According to DFT-PBEsol, TaCoAl2 in I-4m2 has a density of states at the Fermi level of 0.611 states/eV per atom and a mean Fermi velocity of 3.186 10⁵ m/s. According to vdW-DF-C09, Ti4GeSi3 in R3 has a calculated band gap of 0.0 eV. According to DFT-PBEsol, cubic perovskite cesium lead fluoride (uniaxial [001] strain of +1.5%) has a volume of 22 Å³/atom. In the lab, unstrained CsPbF3 (Pm-3m) shows a volume of 22.12 Å³/atom (diffraction). At the PET-OMat-S (machine-learned potential) level, cadmoselite (cadmium selenide) shows a shear modulus (Hill average) of 15.83 GPa, a Young's modulus (Hill average) of 42.53 GPa, an elastic constant C11 of 67.70 GPa, an elastic constant C12 of 37.60 GPa, an elastic constant C13 of 30.32 GPa and an elastic constant C33 of 74.53 GPa. In the lab, it shows a shear modulus of 15.29 GPa (polycrystal, 295 K, from pulse-echo speeds of sound), a Young's modulus of 42 GPa, a C11 of 74.6 GPa (hexagonal, 298 K, ultrasound), a C12 of 46.09 GPa (wurtzite, single crystal, 298 K, adiabatic), a C13 of 39.3 GPa (at room temperature, on a single crystal) and a C33 of 83.6 GPa (hexagonal).